| Crystal | Symmetry | System | Method | Remark | Result | experiment |
|---|---|---|---|---|---|---|
| Rb2GeS3 | C2/m, No. 12 | - | DFT-r2SCAN | - | V/N 31 Å3/atom | volume 30.40 Å³/atom (296 K, diffraction) |
| SrZnAsF | P4/nmm, No. 129 | - | r2SCAN+rVV10 | - | net spin moment 0.0 Bohr magnetons per atom | - |
| LiSrCaGe3 | Fmmm, No. 69 | - | DFT-r2SCAN | - | theoretical density 4.13 g/cm³; energy above the lowest-energy combination of other phases 36 meV atom⁻¹; atomisation energy per atom 3.47 eV atom⁻¹; density of states at the Fermi energy 0.15 per eV per atom | - |
| YInS3 | Pnma, No. 62 | - | r2SCANh | - | V/N 22 Å3/atom | - |
| Li2RhGa | F-43m, No. 216 | - | DFT-r2SCAN | - | formation enthalpy -0.5 eV atom⁻¹ | - |
| calcite-type CoCO3 | - | - | DFT-r2SCAN | - | formation enthalpy -1.4 eV atom⁻¹ | formation enthalpy -713 kJ/mol (298 K) |
| K2MnO3 | Cmcm, No. 63 | - | r2SCAN+U | - | net spin moment 0.0 Bohr magnetons per atom | - |
| VB2O4 | C2/c | start: r²SCAN | spin-polarised G₀W₀@r2SCAN | - | G0W0 quasiparticle energy of the lowest unoccupied d level measured from EC (r2SCAN start) 0.00 eV | - |
| HfZrC | C2/m, No. 12 | (101) surface plane | DFT-PBEsol | - | workfunction 3.7 eV | - |
| Bi2MoO6 | Cmce | (021) surface | DFT-r2SCAN | perhaps lowered by a distortion | surface energy σ 0.5 J m⁻² | - |
| InAsTe | Pnma, No. 62 | - | r2SCAN+rVV10 | - | net spin moment 0.0 Bohr magnetons per atom | - |
| Ba3Ga2Al3 | P63/mmc, No. 194 | - | DFT-r2SCAN | - | formation enthalpy -0.4 eV atom⁻¹ | - |